r²SCAN+rVV10 run on Ga2 Li1 Ru1 (Fm-3m) finished: V/N = 13 Å3/atom; vs measured: volume = 14.03 Å³/atom (diffraction)
r2SCAN meta-GGA run on orthorhombic molybdenum monoboride finished: E_f = -0.5 eV per atom; vs measured: MoB (phase not stated): formation enthalpy = -21 kcal/mol (298 K)
r2SCAN meta-GGA run on Nb2FeNiSi2 (I-42d), interstitial He finished: binding energy of an extra helium atom to the host lattice = -2.09 eV, ΔV_rel(He_i) = 3.6 Å3, net cell magnetic moment change ΔM for one added He atom = 0.00 μ_B
r²SCAN+rVV10 run on Nb1 P1 Se1 (Immm) finished: E_f = -0.9 eV per atom
VASP (PBEsol) run on AlAs doped with magnesium to 1.2×10¹⁶ cm⁻³ and strained by +0.44% finished: impurity binding energy = 75.0 meV, √⟨r²⟩ = 1.74 nm, carrier freeze-out temperature = 158 K
r2SCAN meta-GGA run on Cs1 Li3 Pt6 (P6/m) finished: E_f = -0.3 eV per atom
r²SCAN hyperfine tensor run on NV⁻ center in 3C-SiC with three Sn atoms at back sites under (+0.1, +0.1, −1)% strain finished: dipolar coupling constant b for ¹³C on site C1 = 23.0 MHz
r2SCAN meta-GGA run on Ag2 Bi1 O6 Sb1 (R3) finished: E_f = -0.9 eV per atom